Simulation summary

1. ordered Ga0.5Al0.5P0.75Sb0.25 (space group P3m1, #156): MACE-MPA-0 (machine-learned potential) energy of formation -0.4 eV/atom
2. Mn2FeGe3 (space group Cmmm): PET-OMat-S (machine-learned potential) energy of formation -0.2 eV/atom
3. HgAsP (space group Pbcm, #57), 2/2 SL: HSE06 (remark: doubtful: it includes the strain energy of another functional's geometry) energy of formation 0.1 eV/atom
4. ordered RbIn0.5Ga0.5AsH (space group P3m1, #156), 3/3 SL: r2SCAN energy of formation -0.5 eV/atom
5. Y2ScGaC (space group P4/mmm, #123): PET-OMAD-S (machine-learned potential) energy of formation -0.6 eV/atom
6. HfTiNb4 (space group Amm2), 1 + 1 superlattice: PET-OMat-S (machine-learned potential) energy of formation 0.1 eV/atom
7. Ti4CoCuAl4 (space group P4mm), 2 + 2 superlattice: HSE06 (remark: doubtful: it includes the strain energy of another functional's geometry) energy of formation -0.4 eV/atom
8. CdHgMg4S2Te3Se (space group Cm, #8), 1/1 SL: HSE06 energy of formation -1.0 eV/atom
9. Ta2NiRh (space group P2/m, #10), 2/2 SL: r2SCAN+rVV10 energy of formation -0.3 eV/atom
10. Hg2OTe (space group I-42d, #122): TPSS (remark: doubtful: it includes the strain energy of another functional's geometry) energy of formation -0.1 eV/atom
11. Sb3Te2 (space group R-3m, #166): HSE06 (remark: doubtful: it includes the strain energy of another functional's geometry) energy of formation 0.0 eV/atom
12. Ba4Pt2CuAu (space group R3m, #160), 2/2 SL: PBEsol energy of formation -0.5 eV/atom
13. NbMo2 (space group P-3m1, #164): OFR2 (remark: doubtful: it includes the strain energy of another functional's geometry) energy of formation -0.1 eV/atom
14. Y2Hf4C3N3 (space group P2/m, #10), 1/1 SL: PET-OMat-S (machine-learned potential) energy of formation -1.4 eV/atom
15. V2Ru3Ge2 (space group R3m, #160): PET-OMat-S (machine-learned potential) energy of formation -0.3 eV/atom
16. MgAgAs (space group P4/nmm, #129): LDA (remark: doubtful: it includes the strain energy of another functional's geometry) energy of formation -0.3 eV/atom
17. BeHgGe2As4 (space group I-4, #82): MACE-MPA-0 (machine-learned potential) energy of formation 0.0 eV/atom
18. IrGe (space group Pnma, #62): MACE-MPA-0 (machine-learned potential) energy of formation -0.3 eV/atom; vs lab value: formation enthalpy -66.21 kJ/mol, or -0.3431 eV/atom (direct synthesis calorimetry)
19. Ca2ZrSiO6 (space group P4/mmm, #123), 1/1 SL: r2SCAN energy of formation -3.2 eV/atom
20. ordered RuSi0.5Ge0.5 (space group R-3m, #166), 4/4 SL: rSCAN (remark: doubtful: it includes the strain energy of another functional's geometry) energy of formation -0.4 eV/atom
21. Y2CdAg (space group Fm-3m, #225): HSE06 (remark: doubtful: it includes the strain energy of another functional's geometry) energy of formation -0.4 eV/atom
22. FeCoC (space group P21212, #18), 2/2 SL: PET-OMat-S (machine-learned potential) energy of formation 0.0 eV/atom
23. SrSbO2Cl (space group P21/m, #11): HSE06 energy of formation -2.1 eV/atom
24. Fe3AlSi2 (space group P4/mmm, #123): r2SCAN (remark: doubtful) energy of formation -0.3 eV/atom